Simulation summary

Crystal; Space group; Case; Functional; Remark; Result; lab value
SrSbSeF; C2/m, No. 12; wavelength: 1378, thickness: 10; r2SCAN; -; "reflectance (1378 nm) 56 %; −ε_1/ε_2 at 1378 nm 0.00; L* 68; a* (redness/greenness) 18; color coordinate b* 10; chroma C* 21"; -
RbBiS₂; R3̄m, No. 166; -; DD-r2SCANH with spin-orbit coupling; -; calculated band gap 1.79 eV; band gap 1.36 eV (300 K, thermal gap)
ScRh6Ir; Fm-3m; -; r2SCAN; -; mean atomic volume 14.2 Å3/atom; -
TiFeP; Pnma; -; r2SCAN; -; calculated band gap 0.00 eV; -
TiVC; R3m, No. 160; -; r2SCAN; -; "D_calc 5.10 g/cc; formation energy with respect to competing phases 106 meV per atom; cohesion energy 6.25 eV atom⁻¹; Fermi-level density of states 0.61 per eV per atom"; -
Zr₄CN₃; R3̄m, No. 166; -; r2SCAN; -; "D_calc 7.05 g/cc; formation energy with respect to competing phases 14 meV per atom; cohesion energy 7.32 eV atom⁻¹; Fermi-level density of states 0.29 per eV per atom"; -
GeICl; Pmmn, No. 59; -; rev-vdW-DF2; -; enthalpy of formation -0.59 eV atom⁻¹; -
tetradymite (Bi₂Te₂S); -; -; r2SCAN with spin-orbit coupling; -; E_inv (r2SCAN, negative for inverted bands) -0.11 eV; -
NaSrAlWO₆; F4̄3m, No. 216; -; r2SCAN+rVV10; -; "D_calc 6.28 g/cc; formation energy with respect to competing phases 6 meV per atom; cohesion energy 6.12 eV atom⁻¹"; -
BaHgS₂; Pmc2₁, No. 26; -; r2SCAN, static, by perturbation theory; -; "static powder d_eff 13.01 pm/V; maximum co-polarised NLO coefficient d in the static limit 21.30 pm/V"; -
CaZn₇O₈; P3m1, No. 156; -; r2SCAN; -; "fully quasi-harmonic mean linear thermal expansivity at T = 300 K computed with r2SCAN 4.4 10⁻⁶/K; percentage of the positive CTE contribution offset by negative-Grüneisen modes at 300 K (r2SCAN) 31 %; thermal expansion coefficient along the axis of lowest expansion at 300 K calculated with r2SCAN 3.7 10⁻⁶/K"; -
Cs₂ZrTeI₄; P4mm, No. 99; -; r2SCAN; -; enthalpy of formation -1.43 eV atom⁻¹; -
HfTaTc; I4mm, No. 107; -; linear response in PBEsol; -; electron-phonon coupling constant λ 0.29; -
Y₂Ti₄O₁₁; C2, No. 5; -; a learned potential, on a structure that the potential relaxed and DFT didn't; -; "volume of the MLFF-optimized structure without DFT optimization 11.22 Å3/atom; MLFF formation energy E_form of the MLFF-optimised structure without DFT re-optimisation -3.447 eV atom⁻¹; MLIP energy above competing phases (MLIP-relaxed structure, no DFT relaxation) 89 meV per atom"; -
NiCu4Al2; R-3m; wavelength: 800, thickness: 10; PBEsol, for the best-conducting or the mean polarisation; above a zero of ε1 at 2.46 eV that is too damped to count; energy ħω_pl of the lowest plasma resonance (highest-conductivity or mean polarisation) 16.12 eV; -
TcSn₂; I4/m, No. 87; -; r2SCAN; -; magnetic moment per atom 0.00 Bohr magnetons per atom; -
Sr₂SiP₄; I4̄2d, No. 122; -; r2SCAN; -; enthalpy of formation -0.90 eV atom⁻¹; -
CuCl; Pa-3; -; r2SCAN+rVV10; -; "Cu EFG V_zz 5.15 10²¹ V/m²; Cu quadrupolar asymmetry parameter η_Q 0.00; ⁶³Cu NQR frequency 13.70 MHz; quadrupolar coupling constant C_Q of copper-63 27.40 MHz"; -
ordered Li₃InAs₀.₂₅P₁.₇₅; C2, No. 5; -; at 0 K, r2SCAN; -; "largest component of the clamped Pockels tensor 5.23 pm/V; maximum clamped electro-optic figure of merit n³r 110.9 pm/V; best-direction ratio of clamped n³r to the dielectric constant along the field 8.25 pm/V"; -
CsTa₃Te₃; P6₃/m, No. 176; -; r2SCAN+rVV10; -; mean atomic volume 30.6 Å3/atom; -
SrN2; I4/mmm; -; r2SCAN+rVV10; -; mean atomic volume 14.9 Å3/atom; -
LiMg₂Ru; Fm3̄m, No. 225; -; r2SCAN; -; enthalpy of formation 0.03 eV atom⁻¹; -
half-Heusler MgAuSn; -; -; r2SCAN; -; "D_calc 8.44 g/cc; formation energy with respect to competing phases -65 meV per atom; Fermi-level density of states 0.34 per eV per atom"; -
BaGa4; I4/mmm; -; r2SCAN; -; "D_calc 6.18 g/cc; formation energy with respect to competing phases -121 meV per atom; cohesion energy 3.19 eV atom⁻¹; Fermi-level density of states 0.25 per eV per atom"; -